{"formula": "orthorhombic Cu2CrSe4", "sg": "Ama2", "xc": "rev-vdW-DF2", "volume per atom [Å³ per atom]": 21}
{"formula": "hexagonal Ga2AlN2P", "sg": "P6_3mc", "case": "-4.5% uniaxial strain along [1-100]", "xc": "HSE", "mean density of states in a window of roughly ±0.4 eV centred on E_F [states/eV per atom]": 0.033}
{"formula": "trigonal MgZn3SeTe3", "sg": "P3m1", "xc": "HSE", "heat of formation [eV/atom]": -0.7}
{"formula": "orthorhombic U3O8", "sg": "Cmmm", "case": "+2.25% biaxial strain in the (010) plane, other dimensions held", "xc": "r²SCAN", "largest local magnetic moment (spin contribution) [μ_B]": 1.065, "strain energy [meV per atom]": 18.68, "mean biaxial stress (tension positive) [GPa]": 8.725}
{"formula": "monoclinic LiH4PCO3", "sg": "P2_1/c", "case": "-1.2% uniaxial strain along [010]", "xc": "r2SCAN+D3(BJ)", "a [Å]": 9.205, "unit cell dimension b [Å]": 4.507, "cell length c [Å]": 9.314, "ρ [g/cm^3]": 1.766, "average nearest-neighbor distance [Å]": 1.280, "distance from hydrogen to the closest atom in its first coordination shell [Å]": 1.001, "experiment": "LiH4PCO3 (P21/c): a = 9.267, b = 4.604, c = 9.384 Å (single crystal, 85 K, single-crystal X-ray diffraction, on the paper's own axes)"}
{"formula": "orthorhombic Hf2HgC", "sg": "Cmcm", "xc": "PET-OMAD-S (machine-learned potential)", "volume per atom [Å³ per atom]": 17}
{"formula": "trigonal ScNiCuAl", "sg": "P-3m1", "xc": "SevenNet-0 (machine-learned potential)", "volume per atom [Å³ per atom]": 15}
{"formula": "tetragonal FeTi2Ga2", "sg": "P4/mbm", "xc": "r²SCAN", "remark": "doubtful", "heat of formation [eV/atom]": -0.3}
{"formula": "monoclinic Ca2NiN2", "sg": "C2/m", "case": "+1% uniaxial strain along [010], other dimensions held", "xc": "GGA-PBEsol", "mean density of states in a window of roughly ±0.2 eV centred on E_F [states/eV per atom]": 0.398, "strain energy [meV per atom]": 0.890, "uniaxial stress σ (positive in tension) [GPa]": 1.953}
{"formula": "orthorhombic Mg3AlSn4", "sg": "Pmmm", "xc": "SCAN", "mean density of states in a window of roughly ±0.2 eV centred on E_F [states/eV per atom]": 0.405}
{"formula": "rhombohedral BaHgZn2", "sg": "R3m", "xc": "HISS", "volume per atom [Å³ per atom]": 27}
{"formula": "tetragonal Mg3Sc4Al", "sg": "P4/mmm", "xc": "GGA-PBEsol", "mean density of states in a window of roughly ±0.2 eV centred on E_F [states/eV per atom]": 0.966, "isotropic shear modulus μ (Hill approximation) [GPa]": 32.15, "Young's modulus (Voigt–Reuss–Hill average) [GPa]": 81.25, "c11 [GPa]": 77.57, "c12 [GPa]": 44.56, "c13 [GPa]": 51.17}